DFT results

## Tl2SnCl6 (space group Fm-3m), -3.6% biaxial strain in the (001) plane
DFT (PBEsol) results
volume: 25.8 Å³/atom
observed: unstrained Tl2SnCl6 (Fm-3m): volume = 27.53 Å³/atom (diffraction)

## ordered W$_{0.25}$Mo$_{0.75}$Te$_2$ (space group P-6m2)
rVV10 results
G$_{Hill}$: 27.09 GPa
VRH Young's modulus: 66.37 GPa
elastic stiffness coefficient c$_{11}$: 115.3 GPa
elastic stiffness coefficient c$_{12}$: 29.84 GPa
elastic stiffness coefficient c$_{13}$: 14.23 GPa

## MoSeS (space group P-3m1), +1.6% biaxial strain in the (0001) plane
rev-vdW-DF2 results
electron effective mass: 0.60 m₀

## BiPtRhLi (space group F-43m)
DFT (PBEsol) results
formation energy per atom: -0.22 eV per atom

## AgNb$_2$LiO$_6$ (space group R32), uniaxial [0001] strain of +1%
DFT (PBEsol) results
unit-cell parameter a: 5.317 angstrom
cell parameter along the c axis: 13.93 angstrom
calculated density: 5.796 g/cm³
average nearest-neighbor distance ⟨d$_{NN}$⟩: 2.023 angstrom
minimum first-shell coordination distance d$_{min}$ of Nb: 1.982 angstrom
distance from Nb to its farthest first-shell neighbor: 1.998 angstrom

## BaAg3Ga4 (space group P4/mmm)
DFT (LDA) results
remark: doubtful: it includes the strain energy of another functional's geometry
formation energy per atom: -0.17 eV per atom

## Hf$_2$TaN$_3$ (space group Cm)
DFT (r2SCAN) results
mean Hf-site bond distance (CN = 6): 2.274 angstrom

## anatase TiO2 (space group I41/amd), +2% biaxial strain in the (001) plane, other dimensions held
GFN1-xTB (tight binding) results
E$_{strain}$: 8.586 meV atom⁻¹
mean in-plane normal stress in the tension-positive convention: 6.354 GPa

## rock salt MgO, uniaxial [110] strain of -0.75%
rigid-ion Morse (force field) results
E$_{strain}$: 0.435 meV atom⁻¹
applied uniaxial stress (σ > 0 for tension): -1.958 GPa

## TaNbP2 (space group Pmm2)
DFT (PBE) results
D(E) averaged from about 0.2 eV below to about 0.2 eV above E$_F$: 0.187 states/eV per atom
average v$_F$: 3.371 10⁵ m/s

## PbMgSSe (space group R3m)
AM05 results
lowest optical phonon frequency at Γ (imaginary shown as negative): 75.17 cm⁻¹

## BiGaNi$_6$ (space group Pmm2)
DFT (PBE) results
formation energy per atom: -0.05 eV per atom

## Ti$_4$CN$_3$ (space group Cmmm), biaxially strained by +1.6% in the (010) plane
GFN1-xTB (tight binding) results
volume: 9.5 Å³/atom

## AsTaF$_8$ (space group Cmmm), pressurized to 1.5 GPa
HSE06@PBE results
theoretical lowest direct band-gap energy E$_{dir}$: 4.445 eV

## LuYLa$_2$O$_6$ (space group P3m1)
DFT (PBEsol) results
directionally averaged hole effective mass (harmonic mean): 3.572 m₀
G$_{Hill}$: 39.13 GPa
VRH Young's modulus: 107.4 GPa
elastic stiffness coefficient c$_{11}$: 221.7 GPa
elastic stiffness coefficient c$_{12}$: 152.8 GPa

## In3TeSeS (space group Cm), at 4.5 gigapascals
DFT (LDA) results
remark: doubtful: the gap is so narrow that the bands may be inverted
electron effective mass: 0.08 m₀

## ordered Ga$_{0.8}$Al$_{0.2}$P$_{0.2}$As$_{0.8}$ (space group Cm), biaxially strained by +2.25% in the (001) plane
DFT (LDA) results
theoretical band gap: 0.51 eV

## LiAgCl2 (space group P4/mmm)
HSE06@PBE results
theoretical lowest direct band-gap energy E$_{dir}$: 5.167 eV

## WSeTe, nanosheet, +2% in-plane uniaxial strain perpendicular to the shortest lattice vector
DFT (PBEsol) results
ionization potential (IP): 4.89 eV

## cotunnite HfO$_2$ (space group Pnma), biaxially strained by +1% in the (010) plane
DFT (PBE) results
low-frequency dielectric constant: 31.3
observed: unstrained HfO2 (phase not stated): static permittivity = 24

## ordered MgBr$_{0.5}$Cl$_{1.5}$ (space group C2/m)
PBE+D3(BJ) results
calculated density: 2.779 g/cm³
average nearest-neighbor distance ⟨d$_{NN}$⟩: 2.530 angstrom
unit-cell parameter a: 12.08 angstrom
b-axis lattice constant: 7.328 angstrom
cell parameter along the c axis: 8.634 angstrom
interaxial angle β in the conventional cell: 132.8 deg

## In3Ga2AlP6 (space group P3m1)
PET-MAD-S 1.6 (machine-learned potential) results
lowest optical phonon frequency at Γ (imaginary shown as negative): 38.65 cm⁻¹

## AuInO (space group Cmme)
DFT (PBE) results
formation energy per atom: -0.29 eV per atom

## SnSi$_2$ (space group P3m1), constrained to the GeSi$_2$ lattice
DFT (LDA) results
D(E) averaged from about 0.2 eV below to about 0.2 eV above E$_F$: 0.090 states/eV per atom